DFT (PBE) gives cubic BaSrZrTiO<sub>6</sub> [F-43m] a volume of 14 Å³ per atom.
PBE+D3(BJ) predicts that monoclinic CaMg<sub>2</sub>I<sub>6</sub> [C2/m] has a volume of 35 Å³ per atom.
DFT (PBEsol) predicts that monoclinic Lu<sub>2</sub>LaYB<sub>16</sub> [Pm] has a volume of 10 Å³ per atom.
DFT (PBE) gives Si2GeO6 [C222] a volume of 15 Å³ per atom.
PBE+D3(BJ) gives ordered Al0.5In0.5GaS3 [R3] a volume of 19 Å³ per atom.
MACE-MPA-0 (machine-learned potential) gives monoclinic GeSi<sub>2</sub>N<sub>4</sub> [P2<sub>1</sub>/m] a volume of 11 Å³ per atom.
PET-MAD-S 1.6 (machine-learned potential) gives monoclinic In<sub>3</sub>Ga<sub>3</sub>Al<sub>2</sub>Sb<sub>8</sub> [Cm] a volume of 31 Å³ per atom.
DFT (PBE) gives orthorhombic Sn<sub>6</sub>SiGeO<sub>16</sub> [Immm] a volume of 12 Å³ per atom.
PET-OMat-S (machine-learned potential) gives monoclinic Nb<sub>2</sub>Cr<sub>2</sub>CN [P2<sub>1</sub>/m] a volume of 12 Å³ per atom.
DFT (PBEsol) predicts that NaCl-type BaSe has a volume of 36 Å³ per atom. Experiment gives it a volume of 35.94 Å³/atom (diffraction).
r2SCAN meta-GGA predicts that cubic SrCl<sub>2</sub> has a volume of 29 Å³ per atom. As measured, SrCl2 (Fm-3m) has a volume of 28.30 Å³/atom (diffraction).
PET-MAD-S 1.6 (machine-learned potential) predicts that tetragonal La<sub>2</sub>WO<sub>6</sub> [I-42m] has a volume of 17 Å³ per atom. In experiments on La2WO6 (Pmn21), the volume is 15.04 Å³/atom (298 K, diffraction).
r2SCAN meta-GGA gives orthorhombic PdNiSi<sub>2</sub> [Pmmn] a volume of 13 Å³ per atom.
PW91 gives Nb3Sb [Pm-3n] a volume of 19 Å³ per atom. In experiments on Nb3Sb (Pm-3n), the volume is 18.19 Å³/atom (diffraction).
DFT (PBE) gives RuNiSi4 [C2/m] a volume of 14 Å³ per atom.
MACE-MPA-0+D3(BJ) (machine-learned potential) gives In2SeS [R3m] a volume of 29 Å³ per atom.